{"formula": "Ta6CN2", "sg": "#149", "case": "neutral tantalum monovacancy (V(Ta)), 27-atom supercell, referenced to the pure elements", "xc": "GGA-PBEsol", "formation energy [eV]": 3.9}
{"formula": "V3WC4", "sg": "#221", "xc": "r2SCAN meta-GGA", "density of states within about 0.4 eV of the Fermi level [states/eV per atom]": 0.514}
{"formula": "θ-alumina", "case": "neutral aluminum monovacancy (V(Al)) (4-fold site), periodic cell with 30 atoms", "xc": "HSE06@PBE", "theoretical widest gap near the Fermi level [eV]": 4.394, "theoretical gap between filled and empty levels [eV]": 0.706, "net spin moment of the cell [μB]": 3, "largest spin moment on one atom [μB]": 0.449, "experiment": "undoped Al2O3 (θ, C2/m): band gap = 7.4 eV"}
{"formula": "herzenbergite (tin monosulfide)", "case": "(010) slab, thickness t = 6.0 Å", "xc": "GLLB-SC", "theoretical band gap [eV]": 1.7, "experiment": "bulk SnS (orthorhombic (GeS-type, Pnma)): band gap = 1.09 eV (single crystal, 300 K, optical absorption)"}
{"formula": "VP2O7", "sg": "#4", "xc": "GGA-PBE", "mean distance from V to its 6 nearest neighbours [Å]": 1.933}
{"formula": "Cd3Se2Te", "sg": "#186", "case": "antimony-on-cadmium substitution (Sb(Cd)) (next to 4 Se), substituted fraction x = 1/18", "xc": "GGA-PBEsol", "theoretical widest gap near the Fermi level [eV]": 0.373, "theoretical gap between filled and empty levels [eV]": 0.000}
{"formula": "β-cesium chromium trichloride(100) slab", "case": "thickness t = 12.4 Å", "xc": "r2SCAN meta-GGA", "remark": "not the ground state", "ionization energy [eV]": 3.6}
{"formula": "HfZrSi2", "sg": "Pmc21", "case": "(010) surface, 5.2 Å film", "xc": "r2SCAN meta-GGA", "work function [eV]": 4.0}